Simulation summary

compound; symmetry; system; functional; remark; result; experiment
full-Heusler LiPd2Ge; -; (110) facet, t_film = 4.2 Å; WC; -; calculated energy gap 0.00 eV; bulk LiPd2Ge (Fm-3m): band gap = 0 eV (a metal, no gap)
ordered W0.5Mo0.5Se2; P-3m1; arsenic substitutional on selenium (site 1 of 4), 1/24 substitution; PBE+D3(BJ); doubtful; "net μ_spin per cell 0.171 μB; highest spin moment of any atom 0.021 μB"; -
ordered MgS0.25Se0.75; P-6m2; (11-20) facet, t_film = 8.9 Å; HSE06@PBE; -; VBM depth below vacuum 6.05 eV; -
ordered Ga0.5Al0.5N; P3m1; (11-20) facet, t_film = 7.9 Å; DFT (PBEsol); -; "average nearest-neighbor distance ⟨dNN⟩ 1.862 angstrom; slab thickness d between the centres of the outermost atoms 6.406 angstrom; shortest nearest-neighbor distance 1.797 angstrom"; -
ordered Ge0.25Si0.75O2; Cmmm; neutral oxygen vacancy (site 2 of 3), supercell size: 24 atoms, reference: pure elements; revPBE+D3(BJ); doubtful: it includes the strain energy of another functional's geometry; formation enthalpy 5.18 eV; -
C3 Pb1 Sn2; P3m1; -; DFT-LDA; -; calculated HOMO-LUMO gap 0.102 eV; -
B1 InN; -; neutral indium vacancy, cell size N_atoms = 32; WC; doubtful; electronic DOS in a window of about ±0.4 eV centered on the Fermi energy 0.385 states/eV per atom; -
Sc2InN3; P21/m; (100) surface, 5.5 Å film; PET-MAD-S 1.6+D3(BJ) (machine-learned potential); -; surface energy σ 2.97 J m-2; -
As1 Nb1 Si1; P4/nmm; (100) facet, t_film = 8.7 Å; r2SCAN+D3(BJ)-ATM; -; electronic DOS in a window of about ±0.2 eV centered on the Fermi energy 0.422 states/eV per atom; -
Ba2SrTi3O9; P4mm; neutral O vacancy (site 4 of 6), 30-atom cell, from the pure elements; AM05; doubtful: it includes the strain energy of another functional's geometry; formation enthalpy 5.32 eV; -
2H-GaS; -; isolated sheet, 1 ML; revPBE+D3(BJ); -; calculated lowest direct bandgap 2.840 eV; bulk GaS (hexagonal, P63/mmc): smallest direct gap = 3.05 eV
ordered SnS0.5Se1.5; Pm; -; rev-vdW-DF2; doubtful; electron effective mass 0.28 mₑ; -
BiSb3Se3Te3; Cm; (010) surface, 6.3 Å film; PET-OMat-S (machine-learned potential); -; surface energy σ 0.35 J m-2; -
Se4 Sn1 Ta1; P2/m; isolated sheet, 1 ML; DFT-LDA; -; electronic DOS in a window of about ±0.2 eV centered on the Fermi energy 0.439 states/eV per atom; -
B2 CoAl; Pm-3m; Ru substituting for Co, 25% Ru; DFT (PBE); doubtful: the average over energy may be far from the value at the Fermi level itself, and can even change the other way; electronic DOS in a window of about ±0.4 eV centered on the Fermi energy 0.369 states/eV per atom; -
Bi1 Se1 Te1 Tl1; R3m; -; r2SCAN meta-GGA; -; electron effective mass 0.12 mₑ; -
ZrSiC2; R3m; B substituting for C (next to 1 Si), under +3.6% of biaxial strain in the (0001) plane (on the ordered crystal's own axes), 1 in 14; SevenNet-l3i5 (machine-learned potential); -; ΔE_sub 1.38 eV; -
Na2S; Pnma; -; PBE+D4; -; calculated lowest direct bandgap 2.249 eV; -
ordered PbS0.8Se0.2; I4/mmm; -; HSE06 hybrid DFT; -; calculated energy gap 0.58 eV; -
MgZn3CdO5; Cm; -; DFT (PBEsol); -; "hole effective mass (harmonic mean over directions) 0.429 mₑ; alloy formation enthalpy from the Cm parent compounds MgZn4O5 and MgCd4O5 7.325 meV/atom"; -
geikielite (MgTiO3); R-3; (0001) facet, t_film = 9.2 Å; rigid-ion Morse (force field); -; surface energy σ 1.10 J m-2; -
Se1 Ta2; P4/nmm; neutral boron interstitial, supercell size: 24 atoms, chemical potential limit: Ta-rich; PET-OMat-S (machine-learned potential); doubtful: it includes the strain energy of another functional's geometry; formation enthalpy 1.00 eV; -
Co1 Ni1 O4; P2/m; isolated sheet, number of layers: 2; DFT (PBEsol); -; "electronic DOS in a window of about ±0.2 eV centered on the Fermi energy 0.484 states/eV per atom; spin polarisation near the Fermi level -79.33 %; highest spin moment of any atom 0.738 μB"; -
Mg2 O3 Zn1; Immm; (001) facet, t_film = 18.1 Å; DFT (PBEsol); doubtful: it includes the strain energy of another functional's geometry; surface energy σ 2.16 J m-2; -